First-principles data

Q: What does PET-MAD-S 1.6+D3(BJ) (machine-learned potential) give for C2H8FN4O4P (Cc)?
A: The volume is 9.2 Å³/atom.
In experiments on it, the volume is 9.40 Å³/atom (120 K, diffraction).

Task: estimate the SevenNet-l3i5 (machine-learned potential) result for BaCeMn2O6 (P4/mmm).
Answer: volume 12.5 Å³/atom

Q: What does rVV10 give for C14H24Ge2 (C2/m)?
A: The volume is 9.8 Å³/atom.

Q: What does MACE-MPA-0 (machine-learned potential) give for FePd3Au (Cmcm)?
A: The volume is 15.4 Å³/atom.

Task: estimate the PBEsol result for Pt3Ni4Sn (C2/m).
Answer: volume 13.2 Å³/atom

Q: What does HSE06 give for Ag4Sn (C2/m) (+1.2% biaxial strain in the (100) plane)?
A: The volume is 18.7 Å³/atom.

Task: estimate the HSE06 result for Pb3SnS2Se2 (Pmm2) (+0.5% axial strain in the [100] direction).
Answer: volume 27.7 Å³/atom

Task: estimate the PBEsol result for ZrNiGe (P4/nmm).
Answer: volume 15.5 Å³/atom

Q: What does MACE-MPA-0 (machine-learned potential) give for CuRhAl12 (R-3)?
A: The volume is 15.5 Å³/atom.

Q: What does HSE06 give for Ta8Co (I4/mmm) ((001) in-plane biaxial strain of -3%)?
A: The volume is 16.6 Å³/atom.

Task: estimate the HSE06 result for CaIrAlSn (Cmc21) (at 2 GPa).
Answer: volume 20.2 Å³/atom

Q: What does r2SCAN give for Ga3In4As4Sb3 (R3m) (at 4 GPa)?
A: The volume is 26.9 Å³/atom.

Task: estimate the r2SCAN result for BaSrCa2Zn4Ge4 (C2/m).
Answer: volume 23.8 Å³/atom

Task: estimate the HSE03 result for Ba4Zn6TlInSn8 (I-42m).
Answer: volume 27.4 Å³/atom

Q: What does GFN1-xTB (tight binding) give for Sn4SiCGe4 (P1) ((001) in-plane biaxial strain of -0.5%)?
A: The volume is 23.0 Å³/atom.

Task: estimate the PET-OMat-S (machine-learned potential) result for MoMn3Pd12 (P4/mmm) (at 6 GPa).
Answer: volume 14.6 Å³/atom